## rock-salt HfC (space group Fm3̄m, no. 225), ε_[001] = +3%, uniaxial
PBEsol results
cell volume per atom: 12.5 Å^3/atom

## TaMo (space group P4/nmm)
PBE results
cell volume per atom: 17.0 Å^3/atom

## face-centered cubic Pd, +1.5% equibiaxial strain in (001)
GFN1-xTB (tight binding) results
cell volume per atom: 15.8 Å^3/atom
measured: unstrained Pd (Fm-3m): volume 14.75 Å³/atom (diffraction)

## rock-salt AgCl
PBEsol results
cell volume per atom: 20.2 Å^3/atom
measured: volume 21.33 Å³/atom (diffraction)

## Mg3ZnO4 (space group P4/mmm)
rigid-ion Morse (force field) results
cell volume per atom: 9.4 Å^3/atom

## hexagonal TiB₂, +1% equibiaxial strain in (0001)
PET-OMat-S (machine-learned potential) results
cell volume per atom: 8.7 Å^3/atom
measured: unstrained TiB2 (P6/mmm): volume 8.55 Å³/atom (diffraction)

## BeZnS2 (space group P3m1), +1% uniaxial strain along [0001]
WC results
cell volume per atom: 16.8 Å^3/atom

## fcc Cu, 12 GPa
PBE results
cell volume per atom: 11.1 Å^3/atom
measured: Cu (Fm-3m) at ambient pressure: volume 11.81 Å³/atom (diffraction)

## L12 ScGa₃ (space group Pm3̄m, no. 221)
PBEsol results
cell volume per atom: 16.6 Å^3/atom
measured: volume 17.17 Å³/atom (diffraction)

## AlBAs2 (space group P-4m2)
PBE results
cell volume per atom: 18.6 Å^3/atom

## CaRu2As2 (space group I4/mmm)
TPSS results
cell volume per atom: 18.2 Å^3/atom

## CaRh₂P₂ (space group I4/mmm, no. 139)
PBE results
cell volume per atom: 16.0 Å^3/atom